Simulation summary

HSE06@PBE predicts that monoclinic Ga$_2$AlP$_3$ (100) (C2) (5.8 Å film) has a valence band maximum below the vacuum level of 5.9 eV. DFT-LDA gives the W$_{Ge}$ defect in magnesium metagermanate ilmenite (1 in 8) (remark: doubtful: it includes the strain energy of another functional's geometry) a substitutional energy of 1.8 eV. DFT-LDA predicts that the (0001) surface of CrRh2 (P63/mmc) (12.7 Å film) has a work function Φ of 4.9 eV. GGA-PBEsol predicts that HfZrZn4 (Immm) has a frequency of the lowest Γ-point optical mode (negative values denote imaginary frequencies) of 17.31 cm⁻¹. GGA-PBEsol gives the (11-20) surface of BaSrPt (P3m1) (6.6 Å film) a surface energy per unit area of 0.6 J/m². DD-r²SCANH predicts that orthorhombic AlB$_2$P$_2$As (Cmc2$_1$) has a calculated largest spacing between adjacent energy levels near the Fermi level of 1.107 eV and a calculated E$_{gap}$ (HOMO-LUMO) of 1.107 eV. GGA-PBEsol predicts that trigonal Nb$_2$Ru (P$\bar{3}$m1) has an E$_{form}$ of -0.2 eV per atom. r²SCAN gives the neutral V$_{In}$ defect (site 3 of 4) in triclinic In$_4$P$_3$Sb (P1) (32-atom cell, from the pure elements) a defect formation enthalpy ΔH$_f$ of 2.7 eV. PET-MAD-S 1.6 (machine-learned potential) predicts that the neutral Hf$_{Te}$ defect in a sheet of Hf$_2$SiAsTe$_2$ (54-atom cell, from the pure elements) has a defect formation enthalpy ΔH$_f$ of 5.0 eV. HLE16 predicts that the Fe$_{Si}$ defect (site 2 of 2) in kyanite (Al$_2$SiO$_5$) (1 in 4) has a M$_{tot}$ per cell of 4.002 μ_B and a largest local magnetic moment (spin contribution) of 3.525 μ_B. GGA-PBEsol gives tetragonal W$_3$RuIr$_2$ (P4/mmm) a frequency of the lowest Γ-point optical mode (negative values denote imaginary frequencies) of 84.61 cm⁻¹. HSE predicts that tetragonal Sc$_4$AsPSb$_2$ (P4/mmm) has a volume per atom of 22 Å^3/atom. r²SCAN gives Hf substituting for Sc (site 1 of 2) in CaSc4Se5 (C2/m) (1 in 12) a substitutional energy of 1.8 eV. DFT-LDA gives the (100) surface of CaNiSiGe2 (I4mm) (6.3 Å film) (remark: doubtful) a DOS within ~0.2 eV of E$_F$ of 0.513 states/eV per atom. r²SCAN predicts that a neutral Li interstitial in Zr3GeO8 (I-42m) (24-atom cell) has a calculated largest spacing between adjacent energy levels near the Fermi level of 4.265 eV and a calculated E$_{gap}$ (HOMO-LUMO) of 0.030 eV. GGA-PBEsol gives Si substituting for In in Ag5ZnIn (P4/mmm) (1 in 4) a DOS within ~0.4 eV of E$_F$ of 0.328 states/eV per atom. DFT-LDA predicts that AuCu3-type uranium trialuminide (111) (12.2 Å film) (remark: not the ground state) has a largest local magnetic moment (spin contribution) of 2.092 μ_B. GGA-PBEsol predicts that monoclinic Ba$_2$V$_3$O$_9$ (P2$_1$) has a largest local magnetic moment (spin contribution) of 0.713 μ_B. HSE gives the neutral V$_{Sc}$ defect (site 2 of 2) in tetragonal Sc$_3$S$_4$ (I4/mmm) (35-atom cell) a DOS within ~0.4 eV of E$_F$ of 0.139 states/eV per atom. GGA-PBEsol predicts that tetragonal AgHg$_2$BSe$_4$ (100) (I$\bar{4}$) (11.5 Å film) has a valence band maximum below the vacuum level of 5.4 eV. GGA-PBEsol gives rhombohedral Li$_4$SrBi$_2$ (11$\bar{2}$0) (R$\bar{3}$m) (9.5 Å film) a valence band maximum below the vacuum level of 3.8 eV. r²SCAN gives trigonal Ni$_2$In$_2$Bi (P3m1) a frequency of the lowest Γ-point optical mode (negative values denote imaginary frequencies) of 30.43 cm⁻¹. PET-OMAD-S (machine-learned potential) predicts that the Hf$_{Ta}$ defect (site 2 of 4) in monoclinic Ta$_2$NbCN$_2$ (Cm) (1 in 12) has a substitutional energy of 0.1 eV. RS-DDH predicts that P substituting for Se (site 1 of 4) in YSeF (P21/m) (12.5% P) (remark: doubtful) has a M$_{tot}$ per cell of 0.333 μ_B and a largest local magnetic moment (spin contribution) of 0.093 μ_B. HSE predicts that Co substituting for Ni in MoNiAl10 (R-3) (1 in 4) has a DOS within ~0.4 eV of E$_F$ of 0.381 states/eV per atom. GGA-PBEsol predicts that the Rb$_{Sr}$ defect in Sr-åkermanite (strontium magnesium disilicate) (P$\bar{4}$2$_1$m) (1 in 8) has a substitutional energy of 5.4 eV. WC predicts that tetragonal Pt$_2$Ag$_3$ (I4/mmm) (remark: doubtful: it includes the strain energy of another functional's geometry) has an E$_{form}$ of 0.0 eV per atom. GFN1-xTB (tight binding) predicts that monoclinic Si$_2$GeC$_3$ (Cm) has an average electron effective mass of 0.57 m0. Measurements on ZrN (Fm-3m) find a volume of 11.99 Å³/atom (diffraction). SevenNet-0 (machine-learned potential) gives rock salt zirconium nitride a volume per atom of 12 Å^3/atom. vdW-DF3-opt1 predicts that tetragonal Tl$_4$InBr$_5$ (100) (I4/m) (20.7 Å film) has a calculated minimum direct energy gap of 2.088 eV. HSE predicts that a neutral Cl vacancy in CaInO2Cl (C2/m) (30-atom cell) has a calculated largest spacing between adjacent energy levels near the Fermi level of 3.791 eV and a calculated E$_{gap}$ (HOMO-LUMO) of 0.000 eV. r²SCAN+rVV10 gives the Fe$_{Ru}$ defect in trigonal SrRu$_2$O$_6$ (P$\bar{3}$1m) (1 in 6) a M$_{tot}$ per cell of 0.000 μ_B and a largest local magnetic moment (spin contribution) of 2.264 μ_B.